Computed values

Cu6Zn5Ge (P2/m) by r2SCAN (remark: metallic, and in good metals electrons carry most of the heat) → bulk over shear modulus 4.14, longitudinal sound speed 4.48 km/s, transverse sound speed 1.91 km/s, mean sound speed 2.16 km/s, Debye temperature 276 K, minimum lattice thermal conductivity 0.85 W/(m K)
cubic B1 Sn1 Y3 (Pm-3m, no. 221) by r2SCAN (remark: metallic, and in good metals electrons carry most of the heat) → bulk over shear modulus 1.23, longitudinal sound speed 5.26 km/s, transverse sound speed 3.29 km/s, mean sound speed 3.62 km/s, Debye temperature 367 K, minimum lattice thermal conductivity 0.76 W/(m K)
orthorhombic In1 P3 Sr3 (Pnma, no. 62) by r²SCAN+rVV10 → bulk over shear modulus 1.61, longitudinal sound speed 4.53 km/s, transverse sound speed 2.64 km/s, mean sound speed 2.92 km/s, Debye temperature 289 K, minimum lattice thermal conductivity 0.60 W/(m K)
orthorhombic Ga5 Ru1 Sc6 (Cmmm, no. 65) by r2SCAN (remark: metallic, and in good metals electrons carry most of the heat) → bulk over shear modulus 1.96, longitudinal sound speed 5.42 km/s, transverse sound speed 2.98 km/s, mean sound speed 3.33 km/s, Debye temperature 377 K, minimum lattice thermal conductivity 0.92 W/(m K)
tetragonal Mo1 Nb5 Ru2 (I4/mmm, no. 139) by r2SCAN (remark: metallic, and in good metals electrons carry most of the heat) → bulk over shear modulus 2.45, longitudinal sound speed 6.05 km/s, transverse sound speed 3.11 km/s, mean sound speed 3.48 km/s, Debye temperature 407 K, minimum lattice thermal conductivity 1.1 W/(m K)
rhombohedral Au1 S3 Se4 Y8 (R-3m, no. 166) by r2SCAN (remark: metallic, and in good metals electrons carry most of the heat) → bulk over shear modulus 1.93, longitudinal sound speed 4.82 km/s, transverse sound speed 2.67 km/s, mean sound speed 2.97 km/s, Debye temperature 310 K, minimum lattice thermal conductivity 0.69 W/(m K)
andalusite (Al<sub>2</sub>SiO<sub>5</sub>) by r2SCAN → bulk over shear modulus 1.62, longitudinal sound speed 9.58 km/s, transverse sound speed 5.58 km/s, mean sound speed 6.19 km/s, Debye temperature 836 K, minimum lattice thermal conductivity 2.4 W/(m K) [expt.: longitudinal speed of sound 9.76 km/s (Voigt average of Brillouin elastic constants of Vaughan and Weidner), transverse speed of sound 5.611 km/s (andalusite, single crystal, 298 K, Hill average from single-crystal elastic constants, Brillouin scattering), mean speed of sound 6.204 km/s (measured elastic constants), Debye temperature 838 K (single crystal, from elastic constants, mean sound speed from measured single-crystal elastic constants)]
tetragonal Ir4 La5 Sn10 (P4/mbm, no. 127) by r2SCAN (remark: metallic, and in good metals electrons carry most of the heat) → bulk over shear modulus 2.27, longitudinal sound speed 4.01 km/s, transverse sound speed 2.11 km/s, mean sound speed 2.36 km/s, Debye temperature 240 K, minimum lattice thermal conductivity 0.54 W/(m K)
Co2ZrAl (Fm-3m) by r2SCAN (remark: metallic, and in good metals electrons carry most of the heat) → bulk over shear modulus 1.52, longitudinal sound speed 6.35 km/s, transverse sound speed 3.76 km/s, mean sound speed 4.16 km/s, Debye temperature 513 K, minimum lattice thermal conductivity 1.3 W/(m K)
rock-salt SnS (Fm-3m) by r2SCAN → bulk over shear modulus 1.75, longitudinal sound speed 4.49 km/s, transverse sound speed 2.56 km/s, mean sound speed 2.84 km/s, Debye temperature 291 K, minimum lattice thermal conductivity 0.63 W/(m K) [expt.: SnS (Pnma): longitudinal speed of sound 3715 m/s (ultrasonic pulse echo), transverse speed of sound 1701 m/s (ultrasonic pulse echo); SnS (phase not stated): Debye temperature 270 K (80 K)]
tetragonal Ge2 Mn1 Ru1 Sr1 (I-4m2, no. 119) by r2SCAN (remark: metallic, and in good metals electrons carry most of the heat) → bulk over shear modulus 1.51, longitudinal sound speed 4.64 km/s, transverse sound speed 2.75 km/s, mean sound speed 3.05 km/s, Debye temperature 339 K, minimum lattice thermal conductivity 0.79 W/(m K)
BaSr2ZnO4 (Cmcm) by r2SCAN → bulk over shear modulus 1.89, longitudinal sound speed 5.29 km/s, transverse sound speed 2.95 km/s, mean sound speed 3.28 km/s, Debye temperature 382 K, minimum lattice thermal conductivity 0.95 W/(m K)
monoclinic Ca1 Nb1 O7 Si2 (C2, no. 5) by r2SCAN → bulk over shear modulus 2.47, longitudinal sound speed 7.95 km/s, transverse sound speed 4.08 km/s, mean sound speed 4.57 km/s, Debye temperature 592 K, minimum lattice thermal conductivity 1.7 W/(m K)
orthorhombic B4 Cr1 Hf1 (Cmmm, no. 65) by r2SCAN (remark: metallic, and in good metals electrons carry most of the heat) → bulk over shear modulus 1.14, longitudinal sound speed 8.07 km/s, transverse sound speed 5.13 km/s, mean sound speed 5.64 km/s, Debye temperature 811 K, minimum lattice thermal conductivity 2.4 W/(m K)
hexagonal zinc telluride (P6<sub>3</sub>mc, no. 186) by r²SCAN+rVV10 → bulk over shear modulus 2.10, longitudinal sound speed 3.86 km/s, transverse sound speed 2.08 km/s, mean sound speed 2.32 km/s, Debye temperature 228 K, minimum lattice thermal conductivity 0.48 W/(m K) [expt.: ZnTe (F-43m): longitudinal speed of sound 3.8 km/s (298 K); ZnTe (zincblende, F-43m): Debye temperature 223 K (from elastic constants, low-temperature limit)]
tetragonal RbAlF<sub>4</sub> (rubidium tetrafluoroaluminate) (P4/mmm, no. 123) by r2SCAN → bulk over shear modulus 1.82, longitudinal sound speed 5.51 km/s, transverse sound speed 3.10 km/s, mean sound speed 3.45 km/s, Debye temperature 427 K, minimum lattice thermal conductivity 1.1 W/(m K)